## Sn$_3$Al$_5$Au$_4$ (P$\bar{4}$2m), fixed Au$_4$Al$_5$Ga$_3$ cell
r²SCAN+SOC results
density of states N(E) averaged over approximately E$_F$ ± 0.4 eV: 0.252 states/eV per atom

## Ta3AlC2 (P63/mmc), +2% biaxial strain in the (0001) plane, other dimensions held
RPBE results
density of states N(E) averaged over approximately E$_F$ ± 0.4 eV: 0.260 states/eV per atom

## Ge$_2$Sc$_2$Te$_5$ (P$\bar{3}$m1), P$\bar{3}$m1 ordering, 14% unlike pairs
optB88-vdW results
density of states N(E) averaged over approximately E$_F$ ± 0.4 eV: 0.215 states/eV per atom

## GeWO$_5$ (Pmma)
PBEsol results
remark: doubtful
density of states N(E) averaged over approximately E$_F$ ± 0.4 eV: 0.176 states/eV per atom

## Ni$_5$Pd$_2$PtSi$_8$ (Pm), biaxial ε$_∥$ = -4.5%, (100) plane
PBEsol results
density of states N(E) averaged over approximately E$_F$ ± 0.4 eV: 0.279 states/eV per atom
elastic strain energy: 47.76 meV/atom
direction-averaged in-plane stress σ$_{ip}$ (positive for tension): -12.22 GPa

## Ta2WC3 (C2/m), +1% biaxial strain in the (001) plane
PBEsol results
density of states N(E) averaged over approximately E$_F$ ± 0.4 eV: 0.366 states/eV per atom
elastic strain energy: 4.323 meV/atom
direction-averaged in-plane stress σ$_{ip}$ (positive for tension): 6.401 GPa

## Ti$_2$WTa$_4$C$_7$ (Cm), -2.4% biaxial strain parallel to (001), zero out-of-plane strain
LAK results
remark: doubtful: the average over energy may be far from the value at the Fermi level itself, and can even change the other way
density of states N(E) averaged over approximately E$_F$ ± 0.4 eV: 0.280 states/eV per atom

## CrVS4 (P2/m)
optB88-vdW results
density of states N(E) averaged over approximately E$_F$ ± 0.4 eV: 0.520 states/eV per atom
highest spin moment of any atom: 1.889 μB

## WSTe (P3m1)
PBE results
density of states N(E) averaged over approximately E$_F$ ± 0.4 eV: 0.422 states/eV per atom

## Pt3PdSi4 (Pmc21)
LAK results
density of states N(E) averaged over approximately E$_F$ ± 0.4 eV: 0.230 states/eV per atom

## tungsten silicide (Fddd)
PBE results
density of states N(E) averaged over approximately E$_F$ ± 0.4 eV: 0.323 states/eV per atom
ΔE relative to P6422: 306.0 meV/atom

## HfZr5N6 (P-6m2)
PW91 results
density of states N(E) averaged over approximately E$_F$ ± 0.4 eV: 0.271 states/eV per atom

## HfWO$_4$ (P$\bar{4}$2$_1$m)
r²SCAN+rVV10 results
density of states N(E) averaged over approximately E$_F$ ± 0.4 eV: 0.319 states/eV per atom

## Ga$_{13}$Ge$_2$ (R$\bar{3}$m)
r²SCAN+SOC results
remark: doubtful
density of states N(E) averaged over approximately E$_F$ ± 0.4 eV: 0.247 states/eV per atom

## SnTaSe$_4$ (P$\bar{3}$m1)
LDA results
remark: doubtful
density of states N(E) averaged over approximately E$_F$ ± 0.4 eV: 0.564 states/eV per atom

## TiTaWCo9 (P3m1)
PBEsol results
density of states N(E) averaged over approximately E$_F$ ± 0.4 eV: 1.070 states/eV per atom

## ZrFe6Ge6 (P6/mmm), spins alternating (0001) planes
r2SCAN results
density of states N(E) averaged over approximately E$_F$ ± 0.4 eV: 0.369 states/eV per atom
highest spin moment of any atom: 2.507 μB
energy relative to the ferromagnetically initialized state: -34.87 meV per Fe atom
experiment: ZrFe6Ge6 (P6/mmm): ordered moment 1.96 μB (for Fe, 2 K, powder neutron diffraction)

## NbHf$_2$TiO$_8$ (Cmm2)
r2SCAN results
density of states N(E) averaged over approximately E$_F$ ± 0.4 eV: 0.255 states/eV per atom
spin polarization near the Fermi level: 74.58 %
highest spin moment of any atom: 0.590 μB

## WTa$_3$C$_2$ (P$\bar{3}$m1), P$\bar{3}$m1 ordering, 12% unlike pairs
PBEsol results
density of states N(E) averaged over approximately E$_F$ ± 0.4 eV: 0.327 states/eV per atom
total energy with respect to the P3m1-ordered phase: 12.01 meV/atom

## Hf$_3$CN$_2$ (Cmcm)
r²SCAN+rVV10 results
density of states N(E) averaged over approximately E$_F$ ± 0.4 eV: 0.226 states/eV per atom

## Fe$_3$Mo$_3$ZrGe$_6$ (Cmm2), strained +3.6% in shear between [010] and [100]
revTPSS results
remark: not the ground state
density of states N(E) averaged over approximately E$_F$ ± 0.4 eV: 0.568 states/eV per atom
spin polarization near the Fermi level: -19.58 %
highest spin moment of any atom: 2.307 μB

## MnTiS$_4$ (P2$_1$/c)
PW91 results
density of states N(E) averaged over approximately E$_F$ ± 0.4 eV: 0.704 states/eV per atom
spin polarization near the Fermi level: -15.52 %
highest spin moment of any atom: 1.830 μB

## MgCdSn2O4 (P3m1)
PBE results
density of states N(E) averaged over approximately E$_F$ ± 0.4 eV: 0.173 states/eV per atom

## NiIrRu$_2$Si$_8$ (R3m), pressurized to 5 GPa
PBE results
density of states N(E) averaged over approximately E$_F$ ± 0.4 eV: 0.377 states/eV per atom

## Si8C7Ge (Pm), +2.4% uniaxial strain along [001]
vdW-DF-cx results
density of states N(E) averaged over approximately E$_F$ ± 0.4 eV: 0.075 states/eV per atom

## CoPtAl2 (P3m1)
PBE results
density of states N(E) averaged over approximately E$_F$ ± 0.4 eV: 0.646 states/eV per atom
spin polarization near the Fermi level: -30.68 %
highest spin moment of any atom: 1.872 μB

## AlNi$_2$Co$_2$Si$_7$ (Fmm2)
r2SCAN results
density of states N(E) averaged over approximately E$_F$ ± 0.4 eV: 0.240 states/eV per atom

## Ti$_5$HfC$_3$N$_3$ (Cm)
vdW-DF-cx results
density of states N(E) averaged over approximately E$_F$ ± 0.4 eV: 0.306 states/eV per atom

## L12 Pt$_3$Al
AM05 results
density of states N(E) averaged over approximately E$_F$ ± 0.4 eV: 0.567 states/eV per atom

## TaMoPt2Se8 (P-6m2)
r²SCAN+rVV10 results
density of states N(E) averaged over approximately E$_F$ ± 0.4 eV: 0.512 states/eV per atom

## rhenium selenide sulfide (P$\bar{3}$m1)
revTPSS results
density of states N(E) averaged over approximately E$_F$ ± 0.4 eV: 0.858 states/eV per atom

## Pb$_4$CuSe$_4$S$_4$ (R3m)
PBE+D3(BJ) results
density of states N(E) averaged over approximately E$_F$ ± 0.4 eV: 0.519 states/eV per atom